Computed values

Q: What does PBEsol give for CaFe2Si2 in I4/mmm (-2% uniaxial strain along [001])?
A: The lattice constant a is 3.916 Å, the c-axis length is 9.651 Å, the volumetric mass density is 4.666 g cm⁻³, the mean nearest-neighbour distance is 2.415 Å, the shortest center-to-vertex distance in the Fe coordination polyhedron is 2.255 Å and the longest center-to-vertex distance in the Fe coordination polyhedron is 2.255 Å.
As measured, unstrained CaFe2Si2 (I4/mmm) has a = 3.939 Å (powder X-ray diffraction).

Q: What does r2SCAN+rVV10 give for WMoS4 in P-6m2?
A: The V/N is 18.1 Å3/atom.

Task: estimate the LDA result for Mn3FeNi2 in P4/mmm.
Answer: average DOS within approximately ±0.2 eV of the Fermi level 1.156 states/eV per atom, spin polarization near EF 7.18 %, maximum atom-resolved spin moment 3.166 Bohr magnetons, magnetocrystalline anisotropy per atom (positive favours an easy axis over an easy plane) -0.021 meV/atom, magneto-crystalline anisotropy energy (MAE) per volume (positive values favour an easy axis) -0.299 MJ/m³ and orbital magnetic moment of the most magnetic element 0.028 Bohr magnetons

Q: What does r²SCAN give for In5AlP4Sb2 in Pm?
A: The volumetric mass density is 4.827 g cm⁻³, the mean nearest-neighbour distance is 2.543 Å, the lattice constant a is 7.417 Å, the unit cell dimension b is 4.285 Å, the c-axis length is 10.48 Å and the β (conventional cell) is 90.03 degrees.

Q: What does optPBE-vdW give for ZrMoS2Te2 in P-6m2?
A: The V/N is 23.6 Å3/atom.

Q: What does PBEsol give for La4RuAg3 in Pmm2 (remark: without LO-TO splitting)?
A: The highest-frequency Γ mode without LO–TO splitting is 144 cm-1.

Q: What does PET-OMat-S (machine-learned potential) give for La3Rh2ZnGa2 in Ima2?
A: The bulk modulus is 57 GPa.

Q: What does HSE06 give for Ta5VCr2 in I4/mmm (+1.5% biaxial strain in the (110) plane)?
A: The V/N is 16.1 Å3/atom.